r2SCAN+D3(BJ)-ATM gives Au$_4$H$_4$SeS$_3$ (Cm) ((100) biaxial strain, ε = -0.8%) a volume of 18.8 Å³/atom. PBE0 gives the lead tin sulfide PbSnS$_2$ (Cm) a calculated band gap of 1.30 eV. When PbSnS2 (Pnma) is measured, the optical gap is 1.05 eV. r2SCAN meta-GGA predicts that LiCuZnSnS$_2$Se$_2$ (P1) has a formation energy of -0.76 eV/atom. DFT (PBEsol) predicts that alpha-Al$_4$SiC$_4$ (uniaxial strain ε = +1.5% along [11$\bar{2}$0]) has a volume of 11.3 Å³/atom. In experiments on unstrained Al4SiC4 (P63mc), the volume is 11.20 Å³/atom (298 K, diffraction). DD-r2SCANH gives the cadmium magnesium selenide CdMg$_2$Se$_3$ (Immm) a calculated smallest direct gap of 2.089 eV. r2SCAN+D3(BJ) predicts that Cs$_2$GeCl$_5$I (I4mm) ((110) biaxial strain, ε = +1.5%) has an energy relative to the unstrained cell of 0.903 meV/atom and a mean in-plane stress, positive in tension of 0.288 GPa. r2SCAN meta-GGA gives the zirconium gold aluminum silicide Zr$_3$AuAl$_3$Si$_2$ (P$\bar{6}$2m) (remark: doubtful) a resistivity from phonons at 300 K (in the basal plane) of 161.5 μΩ cm, a resistivity from phonons at 300 K (along c) of 158.5 μΩ cm, an electron-phonon coupling constant λ of 1.082 and an electrons' mean free path at 300 K of 3.071 nm. HSE06 hybrid DFT gives the cesium thorium gold selenide Cs$_2$ThAu$_2$Se$_4$ (C2/m) (in the Rb$_2$ThAu$_2$Se$_4$ lattice) a calculated smallest direct gap of 1.600 eV. r2SCAN meta-GGA gives CdZnSSe (R3m) (-4.5% uniaxial strain along [0001], other dimensions held) a mean distance to the nearest neighbour of 2.418 Å, a shortest distance from Se to its first shell of neighbours of 2.395 Å and a longest distance from Se to its first shell of neighbours of 2.556 Å. DFT (PBEsol) gives intermetallic Ta$_3$Ag (Pm$\bar{3}$n) a density of states within about 0.2 eV of the Fermi level of 1.428 states/eV per atom. optB88-vdW predicts that Hf$_2$SnSe$_4$Te$_2$ (C2/m) has a density of states within about 0.4 eV of the Fermi level of 0.337 states/eV per atom. HSE06 hybrid DFT predicts that Y4AlGaSi4 (C2/m) has a calculated band gap of 0.00 eV. r2SCAN+rVV10 predicts that MgGeSb$_2$O$_8$ (C2/m) has a formation energy of -1.68 eV/atom. SevenNet-l3i5 (machine-learned potential) gives the scandium indium aluminum nitride ScIn$_3$AlN$_5$ (R3m) (uniaxial strain ε = +1% along [1$\bar{1}$00]) a lowest optical phonon at the zone centre (negative if imaginary) of 53.29 cm⁻¹. r2SCAN meta-GGA predicts that V2TaNbC4 (Pmm2) has a volume of 10.1 Å³/atom. HSE06 hybrid DFT predicts that the magnesium tantalum germanide MgTaGe (P4/nmm) (remark: doubtful: it includes the strain energy of another functional's geometry) has a formation energy of -0.30 eV/atom. MACE-MPA-0 (machine-learned potential) predicts that intermetallic CoNiCu (P3m1) has a shear modulus (Hill average) of 80.07 GPa, a Young's modulus (Hill average) of 208.0 GPa, an elastic constant C11 of 303.9 GPa, an elastic constant C12 of 122.9 GPa, an elastic constant C13 of 90.80 GPa and an elastic constant C33 of 333.2 GPa. DFT-LDA predicts that ordered GeSe$_{0.5}$S$_{0.5}$ (Cm) has a volume of 21.1 Å³/atom. rev-vdW-DF2 gives CuAu-ordered CuAlSe2 (P-4m2) a calculated band gap of 0.91 eV. Experimentally, CuAlSe2 (I-42d) has a band gap of 2.7 eV. CAM-B3LYP gives the lithium sodium indium chloride Li$_2$NaInCl$_6$ (R3) ((10$\bar{1}$0) biaxial strain, ε = -0.8%) a volume of 22.1 Å³/atom. HISS+SOC gives the magnesium platinum zinc silicide Mg$_3$Pt$_2$ZnSi$_2$ (P3m1) a volume of 16.1 Å³/atom. r2SCAN meta-GGA gives D019 Fe$_3$Ga ((10$\bar{1}$0) biaxial strain, ε = +0.8%) (remark: without LO-TO splitting) a highest zone-center phonon frequency of 308 cm-1. rMGGAC predicts that Al3P2As (Imm2) (+1.6% biaxial strain in the (001) plane) has a calculated smallest direct gap of 2.343 eV. DFT (PBEsol) predicts that Ga5BP6 (Pmm2) (remark: without LO-TO splitting) has a highest zone-center phonon frequency of 666 cm-1. HSE06+D3(BJ) gives FeAs2O (Pmc21) (-1.2% uniaxial strain along [100]) a net magnetic moment of 0.00 μB/atom. PET-OMAD-S+D3(BJ) (machine-learned potential) gives YAgS2 (P-3m1) a bulk modulus of 79 GPa. r2SCAN meta-GGA gives Cu$_2$SiSe$_3$ (Imm2) (0.5 GPa) (remark: without LO-TO splitting) a highest zone-center phonon frequency of 430 cm-1. DFT (PBEsol) gives intermetallic CdHfZn$_4$ (P6/mmm) (remark: without LO-TO splitting) a highest zone-center phonon frequency of 225 cm-1. HSE06 hybrid DFT gives Al$_4$S$_4$TeSe (Imm2) a calculated band gap of 3.50 eV. DFT (PBEsol) predicts that the cesium rubidium tantalum telluride CsRb$_2$TaTe$_4$ (I$\bar{4}$2m) has a volume of 43.0 Å³/atom. DFT-LDA predicts that LuC$_3$O$_6$H$_3$ (R3m) has a volume of 8.7 Å³/atom. DFT (PBEsol) gives intermetallic Ca$_2$Bi$_3$ (C2/m) a calculated band gap of 0.00 eV.